First-principles data

According to r2SCAN+rVV10, intermetallic Hf₂PdNi₃Al₂ (11-20) (P3m1) (film 4.1 angstroms in thickness) has a density of states within about 0.2 eV of the Fermi energy of 0.718 states/eV per atom.

According to r²SCAN, intermetallic Zr₃Ru₂NiGa₃ (10-10) (P-62m) (film 12.3 angstroms in thickness) has a density of states within about 0.2 eV of the Fermi energy of 0.669 states/eV per atom.

At the GGA-PBEsol level, intermetallic NbVMo₃ (001) (Cmcm) (film 4.4 angstroms in thickness) shows a density of states within about 0.2 eV of the Fermi energy of 1.194 states/eV per atom.

According to r²SCAN, the (110) surface of CoNi3 (P4/mmm) (6.9 Å film) has a density of states within about 0.2 eV of the Fermi energy of 1.166 states/eV per atom, a spin polarization around the Fermi energy of -76.08 % and a max. atomic spin moment m_s of 2.083 μB.

According to BEEF-vdW, intermetallic Ti₅VGa₆ (001) (Immm) (film 11.7 angstroms in thickness) has a density of states within about 0.2 eV of the Fermi energy of 0.780 states/eV per atom.

At the GGA-PBEsol level, LaYSeS (R3m) shows a density of states within about 0.2 eV of the Fermi energy of 0.458 states/eV per atom, an average electron speed at the Fermi level of 5.053 10⁵ m/s, a polycrystalline shear modulus in the Voigt-Reuss-Hill approximation of 40.56 GPa, an E_Hill of 105.2 GPa, an elastic stiffness constant C11 of 137.1 GPa and an elastic stiffness constant C12 of 44.20 GPa.

According to GGA-PBEsol, intermetallic Pt₂AuZn₆ (C2/m) has a density of states within about 0.2 eV of the Fermi energy of 0.252 states/eV per atom, a polycrystalline shear modulus in the Voigt-Reuss-Hill approximation of 47.34 GPa, an E_Hill of 128.4 GPa, a Voigt-Reuss-Hill Poisson ratio ν_VRH of 0.356, a v_L (polycrystal) of 4.083 km/s and a v_t (polycrystal) of 1.929 km/s.

At the HSE12s level, a (0001) film of Rh2Co (about 13 Å thick ({111} on the underlying cubic axes), with Ag for the outermost Rh) shows a density of states within about 0.2 eV of the Fermi energy of 0.379 states/eV per atom, a spin polarization around the Fermi energy of -19.27 % and a max. atomic spin moment m_s of 2.400 μB.

According to GAM, a (0001) film of Fe2Co2Ge (about 12 Å thick (on the ordered crystal's own axes), with Mn for the outermost Fe) has a density of states within about 0.2 eV of the Fermi energy of 0.743 states/eV per atom, a spin polarization around the Fermi energy of -35.72 % and a max. atomic spin moment m_s of 3.975 μB.

At the HSE level, Y2AgSe (Cmcm) shows a density of states within about 0.2 eV of the Fermi energy of 0.431 states/eV per atom.

According to GGA-PBEsol, the (11-20) surface of TiRhZn (P-3m1) (4.3 Å film) (remark: doubtful: the average over energy may be far from the value at the Fermi level itself, and can even change the other way) has a density of states within about 0.2 eV of the Fermi energy of 0.829 states/eV per atom.

At the HSE12s level, Heusler NbCo2Al (Fm-3m) shows a density of states within about 0.2 eV of the Fermi energy of 0.312 states/eV per atom, a spin polarization around the Fermi energy of -38.72 % and a max. atomic spin moment m_s of 1.685 μB. As measured, NbCo2Al (Fm-3m) has an ordered moment of 0.67 μB (for Co).

At the HSE level, intermetallic Mg₃Ru₂PtSn₃ (10-10) (P-62m) (film 6.5 angstroms in thickness) (remark: doubtful) shows a density of states within about 0.2 eV of the Fermi energy of 0.462 states/eV per atom.

At the GGA-PBEsol level, the (100) facet of ScNbSi (scandium niobium silicide) (I4/mmm) (film 7.7 angstroms in thickness) shows a density of states within about 0.2 eV of the Fermi energy of 1.047 states/eV per atom.

At the HSE level, U₂O₂Te (I4/mmm) (remark: doubtful) shows a density of states within about 0.2 eV of the Fermi energy of 0.199 states/eV per atom and a spin polarization around the Fermi energy of 99.99 %.

According to GGA-PBEsol, intermetallic BaIr₂Sn₂ (100) (P4/nmm) (film 4.5 angstroms in thickness) has a density of states within about 0.2 eV of the Fermi energy of 0.557 states/eV per atom.

At the r²SCAN level, CsCl-type LuCd (110) (Pm-3m) (film 7.7 angstroms in thickness) shows a density of states within about 0.2 eV of the Fermi energy of 0.867 states/eV per atom.

At the HSE level, intermetallic TaRhAl₂ (P4/mmm) shows a density of states within about 0.2 eV of the Fermi energy of 0.251 states/eV per atom.

According to r2SCAN+SOC, intermetallic Sc₃Ru₂PdIn₃ (10-10) (P-62m) (film 13.2 angstroms in thickness) has a density of states within about 0.2 eV of the Fermi energy of 0.743 states/eV per atom.

According to HISS, the (10-10) surface of Sc4PdCu2Ga (R-3m) (5.3 Å film) has a density of states within about 0.2 eV of the Fermi energy of 0.618 states/eV per atom.

At the r²SCAN level, the (10-10) surface of TiCoAl (P63/mmc) (7.2 Å film) shows a density of states within about 0.2 eV of the Fermi energy of 0.561 states/eV per atom.

According to BEEF-vdW, a (010) film of intermetallic MnIr₅ (ca. 11 Å thick, outermost iridium exchanged for cobalt) has a density of states within about 0.2 eV of the Fermi energy of 1.448 states/eV per atom, a spin polarization around the Fermi energy of -19.51 % and a max. atomic spin moment m_s of 2.412 μB.

At the GGA-PBEsol level, the (110) surface of YScRuAg (P4mm) (7.0 Å film) shows a density of states within about 0.2 eV of the Fermi energy of 0.735 states/eV per atom.

At the MS0 level, a sheet of HfTe (hafnium telluride) (P4/nmm) (3 layers thick) shows a density of states within about 0.2 eV of the Fermi energy of 0.658 states/eV per atom.

According to vdW-DF3-opt1, intermetallic Ca₂Pd₂Bi (100) (C2/c) (film 19.4 angstroms in thickness) has a density of states within about 0.2 eV of the Fermi energy of 0.348 states/eV per atom.

According to BEEF-vdW, a sheet of Sc₄C₂F₃ (P-3m1) (1L) has a density of states within about 0.2 eV of the Fermi energy of 0.322 states/eV per atom.

According to HSE, Sc₂SiSe (001) (Cmcm) (film 7.4 angstroms in thickness) (remark: doubtful: the average over energy may be far from the value at the Fermi level itself, and can even change the other way) has a density of states within about 0.2 eV of the Fermi energy of 0.573 states/eV per atom.

At the r²SCAN level, intermetallic Ru₄Pt (10-10) (P6₃/mmc) (film 7.0 angstroms in thickness) shows a density of states within about 0.2 eV of the Fermi energy of 1.173 states/eV per atom.

At the r²SCAN level, TaMn2B4 (Immm) shows a density of states within about 0.2 eV of the Fermi energy of 0.247 states/eV per atom, a spin polarization around the Fermi energy of -29.77 % and a max. atomic spin moment m_s of 2.380 μB.

At the GGA-PBEsol level, intermetallic Zr₂Co₂Sn (110) (Cmmm) (film 7.4 angstroms in thickness) shows a density of states within about 0.2 eV of the Fermi energy of 0.803 states/eV per atom.

According to HSE12s, the (10-11) surface of Ir3Cu2 (R-3m) (9.2 Å film) has a density of states within about 0.2 eV of the Fermi energy of 0.680 states/eV per atom.

At the GGA-PBEsol level, intermetallic IrIn₂ (101) (I4/mcm) (film 4.3 angstroms in thickness) shows a density of states within about 0.2 eV of the Fermi energy of 0.495 states/eV per atom.